Q: What does r²SCAN+U+rVV10 fit to orders, Monte Carlo give for AgMnCl3 [Pm-3m]?
A: The Néel temperature by the fit to orders is 166 K.

Q: What does r²SCAN+U+rVV10 fit to orders, Monte Carlo give for VNbF6 [I4/mmm]?
A: The Néel temperature by the fit to orders is 131 K.

Task: estimate the r²SCAN+U fit to orders, Monte Carlo result for MoGa3O6 [R-3] (transition: Néel).
Answer: Néel temperature by the fit to orders 672 K

In experiments on Sr2FeO3F (K2NiF4 type), the Néel temperature is 358 K.
Task: estimate the r²SCAN+U fit to orders, Monte Carlo result for Sr2FeO3F [P4/nmm] (transition: Néel).
Answer: Néel temperature by the fit to orders 334 K

In experiments on RuLi3O4 (P2/c), the Néel temperature is 40 K (by neutron diffraction, on a powder).
Task: estimate the r²SCAN fit to orders, Monte Carlo result for RuLi3O4 [I-43m] (transition: Néel).
Answer: Néel temperature by the fit to orders 12 K

Task: estimate the r²SCAN+U fit to orders, Monte Carlo result for PdCoTl2F6 [P4/mmm].
Answer: Néel temperature by the fit to orders 538 K

Experiment gives FeO2H (goethite, Pnma) a Néel temperature of 400 K (approximate).
Task: estimate the r²SCAN+U fit to orders, Monte Carlo result for epsilon-FeO2H [Pmn21].
Answer: Néel temperature by the fit to orders 490 K

Q: What does r²SCAN+U fit to orders, Monte Carlo give for CoCrO5As [C2/c] (transition: Néel)?
A: The Néel temperature by the fit to orders is 38 K.

In experiments on MnNaSb (P4/nmm), the Néel temperature is 380 K (PbFCl type).
Task: estimate the r²SCAN+rVV10 fit to orders, Monte Carlo result for MnNaSb [P4/nmm] (transition: Néel).
Answer: Néel temperature by the fit to orders 398 K

Task: estimate the r²SCAN fit to orders, Monte Carlo result for VPS3 [Cmc21] (transition: Néel).
Answer: Néel temperature by the fit to orders 364 K

Experiment gives MnO (rock-salt, Fm-3m) a Néel temperature of 116 K (neutron diffraction).
Q: What does r²SCAN+U fit to orders, Monte Carlo give for MnO [Pbca] (transition: Néel)?
A: The Néel temperature by the fit to orders is 181 K.

Task: estimate the r²SCAN+U+rVV10 fit to orders, Monte Carlo result for Fe2K3Cl9 [C2] (transition: Néel).
Answer: Néel temperature by the fit to orders 112 K

Experimentally, FeOF (rutile, P42/mnm) has a Néel temperature of 315 K (approximate, Mössbauer).
Q: What does r²SCAN+U fit to orders, Monte Carlo give for FeOF [P21/c] (transition: Néel)?
A: The Néel temperature by the fit to orders is 606 K.

Q: What does r²SCAN fit to orders, Monte Carlo give for ThCrN3 [P4mm] (transition: Néel)?
A: The Néel temperature by the fit to orders is 179 K.

Q: What does r²SCAN fit to orders, Monte Carlo give for AlRuO4 [I41md] (transition: Néel)?
A: The Néel temperature by the fit to orders is 193 K.

Task: estimate the r²SCAN+U fit to orders, Monte Carlo result for FeBiLaKO6 [C2/c] (transition: Néel).
Answer: Néel temperature by the fit to orders 114 K

Experimentally, Co2PO4F (phase not stated) has a Néel temperature of 14 K (magnetic susceptibility).
Q: What does r²SCAN+U fit to orders, Monte Carlo give for Co2PO4F [I41/amd] (transition: Néel)?
A: The Néel temperature by the fit to orders is 44 K.

As measured, BiFeO3 (R3c) has a Néel temperature of 640 K (rhombohedrally distorted perovskite, G-type).
Task: estimate the r²SCAN+U fit to orders, Monte Carlo result for rhombohedral BiFeO3 [R3c] (transition: Néel).
Answer: Néel temperature by the fit to orders 544 K

Measurements on CrF3 (R-3c) find a Néel temperature of 69.8 K (VF3 type, canted antiferromagnet).
Task: estimate the r²SCAN+U fit to orders, Monte Carlo result for CrF3 [R-3c].
Answer: Néel temperature by the fit to orders 24 K

As measured, FeCuO2 (delafossite, R-3m) has a Néel temperature of 16 K (polycrystal, upper of two transitions, second at 11 K, SQUID magnetic susceptibility).
Q: What does r²SCAN fit to orders, Monte Carlo give for FeCuO2 [Pna21] (transition: Néel)?
A: The Néel temperature by the fit to orders is 754 K.

When CoF3 (R-3c) is measured, the Néel temperature is 460 K (Mössbauer spectroscopy).
Q: What does r²SCAN+U fit to orders, Monte Carlo give for CoF3 [Pbam]?
A: The Néel temperature by the fit to orders is 532 K.

Experimentally, Mn2F5 (phase not stated) has a Néel temperature of 54 K (magnetic measurements).
Task: estimate the PBE+U fit to orders, Monte Carlo result for Mn2F5 [C2/m] (transition: Néel).
Answer: Néel temperature by the fit to orders 163 K

Q: What does r²SCAN+U fit to orders, Monte Carlo give for CrGaCdF5 [Pmmm] (transition: Néel)?
A: The Néel temperature by the fit to orders is 23 K.

Q: What does r²SCAN+U fit to orders, Monte Carlo give for VO [Cmcm] (transition: Néel)?
A: The Néel temperature by the fit to orders is 822 K.